First-principles data

trigonal BaCdCu2P2 in P-3m1 | PBEsol | density of states within about 0.2 eV of the Fermi energy: 0.139 states/eV per atom
monoclinic NbZr5N5 in C2/m | r2SCAN | calculated bandgap energy: 0.00 eV
tetragonal RuGa2 in P4/mmm | vdW-DF-cx | calculated bandgap energy: 0.00 eV [experiment: RuGa2 (Fddd): optical gap = 0.85 eV (300 K, direct)]
trigonal Pb2Hg3ZnS6 in P3m1 | PBEsol | harmonic average of the effective mass of holes over crystal directions: 0.305 m_e
PtAgCuAl in Pmmm, +1.5% shear strain between [010] and [100] | r2SCAN | density of states within about 0.2 eV of the Fermi energy: 0.350 states/eV per atom | Fermi velocity averaged over the Fermi surface: 7.551 10⁵ m/s | energy relative to the unstrained structure: 1.007 meV/atom | tangential stress: 1.470 GPa
triclinic AlPO2Se2 in P1 | MACE-MPA-0 (machine-learned potential) | bulk elastic modulus: 22 GPa
orthorhombic PtCu3 in Pmm2, ε_[010] = -3%, uniaxial | TASK | density of states within about 0.2 eV of the Fermi energy: 0.277 states/eV per atom | Fermi velocity averaged over the Fermi surface: 7.237 10⁵ m/s
hcp iron, parallel spins | r2SCAN (remark: doubtful: it relaxed to a cell whose proportions differ from the given one's by over 8%) | density of states within about 0.4 eV of the Fermi energy: 0.991 states/eV per atom | spin polarisation of the electronic states near the Fermi level: -73.13 % | highest spin moment of any atom: 2.815 Bohr magnetons [experiment: Fe (fcc, Fm-3m): ordered moment = 0.7 μB (for Fe, metastable fcc phase)]
WN in I41md | rMS-RPBEl | density of states within about 0.2 eV of the Fermi energy: 0.371 states/eV per atom | Fermi velocity averaged over the Fermi surface: 5.959 10⁵ m/s
tetragonal MnPd2Ga in I4/mmm | PBEsol | ΔHf: -0.45 eV atom⁻¹ [experiment: MnPd2Ga (L21, Fm-3m): formation enthalpy = -218 kJ/mol]
hexagonal Ag6In2BiSb in P-6m2 | MACE-MPA-0 (machine-learned potential) (remark: without LO-TO splitting) | ω_max(Γ): 139 cm-1
orthorhombic nickel trialuminide in Pmmm, (010) plane strained biaxially by -1.6% | r2SCAN | cell volume per atom: 13.5 A^3/atom
tetragonal Ti4RhCo3 in P4/mmm | r2SCAN | volumetric mass density: 7.130 g/cm3 | average nearest-neighbor distance: 2.596 angstrom | a-axis lattice constant: 3.008 angstrom | unit cell dimension c: 12.13 angstrom | average first-shell bond length around the Ti site: 2.728 angstrom
monoclinic LiH2I in P21/m, ε_biax = +1.5% in the (001) plane, all other strains zero | LDA | calculated bandgap energy: 4.53 eV
trigonal BaScCoO6 in P312, using the BaScIrO6 cell parameters | r2SCAN | density of states within about 0.2 eV of the Fermi energy: 0.572 states/eV per atom | spin polarisation of the electronic states near the Fermi level: -100 % | highest spin moment of any atom: 1.572 Bohr magnetons
tetragonal FeHf2Ga2 in P4/mbm | MS-PBEl | density of states within about 0.2 eV of the Fermi energy: 0.528 states/eV per atom | spin polarisation of the electronic states near the Fermi level: -8.27 % | highest spin moment of any atom: 2.047 Bohr magnetons
rhombohedral Ir4Sb4TeS3 in R3 | LAK | cell volume per atom: 20.6 A^3/atom
trigonal Ba3Mg4Zn2Sb6 in P31m, -2.4% strain along [11-20], no Poisson relaxation | M06-SX | calculated bandgap energy: 0.95 eV
orthorhombic InGa4P3Sb2 in Imm2, ε_[001] = +1.6%, uniaxial | SevenNet-0 (machine-learned potential) | cell volume per atom: 25.1 A^3/atom
cubic Bi2Ge2O7 in Fd-3m | M11-L | calculated min. direct gap: 2.899 eV
cubic lead polonide in F-43m | r2SCAN | cell volume per atom: 51.1 A^3/atom [experiment: PbPo (Fm-3m): volume = 35.77 Å³/atom (diffraction)]
monoclinic Si2H7NS in Cc | TASK | calculated min. direct gap: 4.222 eV
orthorhombic LiAu4 in Immm | SevenNet-l3i5 (machine-learned potential) | cell volume per atom: 17.2 A^3/atom
trigonal Co2AlSi2 in P-3m1, [1-100], [11-20] shear strain component = +2.25% | r2SCAN | density of states within about 0.2 eV of the Fermi energy: 0.285 states/eV per atom | energy relative to the unstrained structure: 2.350 meV/atom | tangential stress: 2.784 GPa